Cu2SiTe2Se (Cmc21) by r²SCAN -> average volume per atom 24.1 Å³ per atom
Ca<sub>3</sub>(PO<sub>4</sub>)<sub>2</sub> (R-3) by r²SCAN -> average volume per atom 11.4 Å³ per atom [expt.: Ca3(PO4)2 (R-3m): volume = 11.42 Å³/atom (diffraction)]
LiSm2FeO6 (P21/c) by r²SCAN -> average volume per atom 10.9 Å³ per atom
Ca<sub>2</sub>PF (Pmmn) by r²SCAN -> average volume per atom 21.2 Å³ per atom
radium zinc oxide (RaZn<sub>2</sub>O<sub>3</sub>) (Immm) by HSE -> average volume per atom 13.8 Å³ per atom
strontium yttrium tantalum oxide (Sr<sub>2</sub>YTaO<sub>6</sub>) (I4/m) by r²SCAN -> average volume per atom 14.1 Å³ per atom [expt.: Sr2YTaO6 (P21/c): volume = 14.04 Å³/atom (293 K, diffraction)]
potassium bismuth telluride (K<sub>8</sub>Bi<sub>2</sub>Te) (Immm) by HSE -> average volume per atom 42.2 Å³ per atom
InAsTe<sub>3</sub> (R3m) by r2SCAN+rVV10 -> average volume per atom 29.7 Å³ per atom
TmCo2Ga3 (Cmcm) by r²SCAN -> average volume per atom 15.3 Å³ per atom
neodymium selenide (Nd<sub>5</sub>Se<sub>7</sub>) (C2/m) by r²SCAN -> average volume per atom 28.7 Å³ per atom
indium aluminum phosphide (In<sub>3</sub>AlP<sub>4</sub>) (I-42m) by r²SCAN -> average volume per atom 24.3 Å³ per atom
RbCuZrTe3 (P21/m) by r²SCAN -> average volume per atom 32.4 Å³ per atom
Dy2CO (R-3m) by r²SCAN -> average volume per atom 15.2 Å³ per atom
aluminum sulfide (Al<sub>11</sub>S<sub>16</sub>) (P-4m2) by r²SCAN -> average volume per atom 18.3 Å³ per atom
Zn2Ge2AsP3 (C2) by HSE -> average volume per atom 20.7 Å³ per atom
Y-Cu compound YCu<sub>3</sub> (Cmcm) by r²SCAN -> average volume per atom 16.0 Å³ per atom
Sr2Au6Si3 (R-3c), no spin by r²SCAN -> average volume per atom 19.7 Å³ per atom
SrSiO3 (Pm-3m) by r²SCAN -> average volume per atom 9.8 Å³ per atom [expt.: SrSiO3 (C2/c): volume = 14.92 Å³/atom (293 K, diffraction)]
Zr-Cu-Al compound Zr<sub>6</sub>Cu<sub>16</sub>Al<sub>7</sub> (Fm-3m) by r²SCAN -> average volume per atom 14.4 Å³ per atom
nickel palladium sulfide (Ni<sub>2</sub>PdS<sub>4</sub>) (Imma) by r2SCAN+rVV10 -> average volume per atom 15.8 Å³ per atom
indium telluride (In<sub>5</sub>Te) (P-1) by r2SCAN+rVV10 -> average volume per atom 27.6 Å³ per atom
copper molybdenum oxide (CuMo<sub>2</sub>O<sub>7</sub>) (P2/c) by r2SCAN+U -> average volume per atom 15.3 Å³ per atom
Nd-Mg compound Nd<sub>2</sub>Mg (Cmcm) by r2SCAN+rVV10 -> average volume per atom 31.3 Å³ per atom
iridium sulfide (Ir<sub>3</sub>S<sub>8</sub>) (R-3) by r²SCAN -> average volume per atom 16.7 Å³ per atom
olivine-type Cd<sub>2</sub>GeO<sub>4</sub> by r2SCAN+rVV10 -> average volume per atom 13.6 Å³ per atom [expt.: volume = 13.54 Å³/atom (diffraction)]
Tc-Fe compound TcFe<sub>5</sub> (P4/mmm) by r²SCAN -> average volume per atom 12.1 Å³ per atom
actinium iridium chloride (Ac<sub>4</sub>Ir<sub>2</sub>Cl) (R-3m) by r2SCAN+D4 -> average volume per atom 34.0 Å³ per atom
C15b NdMgNi<sub>4</sub> by r²SCAN -> average volume per atom 14.4 Å³ per atom
BaGa2Te2Se2 (Cccm) by HSE -> average volume per atom 33.1 Å³ per atom
indium niobium oxide (InNb<sub>3</sub>O<sub>9</sub>) (P2<sub>1</sub>) by r²SCAN -> average volume per atom 12.1 Å³ per atom
NiAuIn4 (P4/mmm) by r²SCAN -> average volume per atom 21.5 Å³ per atom
barium nickel silicide (Ba<sub>2</sub>Ni<sub>5</sub>Si<sub>4</sub>) (C2/m) by r²SCAN -> average volume per atom 18.2 Å³ per atom